Calculated properties

Formula & Symmetry & Case & Theory & Result & measured \\
\hline
Mn6MoO12 & R-3 & - & HSE06 & computed least direct gap 2.32 eV & - \\
γ-Ge3N4 & Fd-3m & - & HSE06 & computed least direct gap 3.49 eV & - \\
LiLu(NO$_{3}$)$_{3}$Cl & P1, #1 & - & HSE06 & computed least direct gap 5.60 eV; density 2.71 g/cm³; energy above competing phases 15 meV/atom & - \\
LaBiOSeS & P4/nmm, #129 & - & HSE06 & computed least direct gap 1.20 eV & band gap 0.5 eV (polycrystal, diffuse reflectance) \\
SiO & C2221 & - & r²SCAN & computed least direct gap 1.05 eV & - \\
rhombohedral antimony triselenide & - & no spin & r2SCAN+rVV10 & computed least direct gap 0.15 eV & Sb2Se3 (orthorhombic, Pnma): smallest direct gap 1.17 eV (298 K) \\
MnO & P63/mmc & - & r2SCAN+U & computed least direct gap 1.53 eV & - \\
BaMg$_{2}$Te$_{3}$ & P-4m2, #115 & - & r²SCAN & computed least direct gap 1.91 eV & - \\
TlRuO$_{3}$ & P-31c, #163 & - & HSE06 & computed least direct gap 1.39 eV & - \\
AgAlO2 & I-42d & - & HSE06 & computed least direct gap 2.64 eV & - \\
ordered Mg$_{0.5}$Zn$_{0.5}$Se & Pna2$_{1}$, #33 & - & HSE06 & computed least direct gap 3.03 eV; density 4.15 g/cm³; energy above competing phases 10 meV/atom & - \\
ordered K$_{0.75}$Li$_{0.25}$Ge & Pnma, #62 & - & HSE06 & computed least direct gap 1.71 eV; computed band gap with spin-orbit coupling 1.71 eV & - \\
Cs3Sb2Br9 & P-3m1 & - & HSEsol & computed least direct gap 2.36 eV; density 4.35 g/cm³; energy above competing phases -30 meV/atom & optical gap 2.66 eV (powder, exciton absorption peak) \\
ZrMo2O8 & C2/m & - & HSE06 & computed least direct gap 4.43 eV & - \\
FeScTaO$_{5}$ & P2$_{1}$/c, #14 & - & r2SCAN+U & computed least direct gap 2.49 eV & - \\
caesium oxide (Cs$_{2}$O) & Fm-3m, #225 & - & HSE06 & computed least direct gap 2.96 eV & Cs2O (R-3m): smallest direct gap 2.2 eV (powder, 4.2 K, optical absorption) \\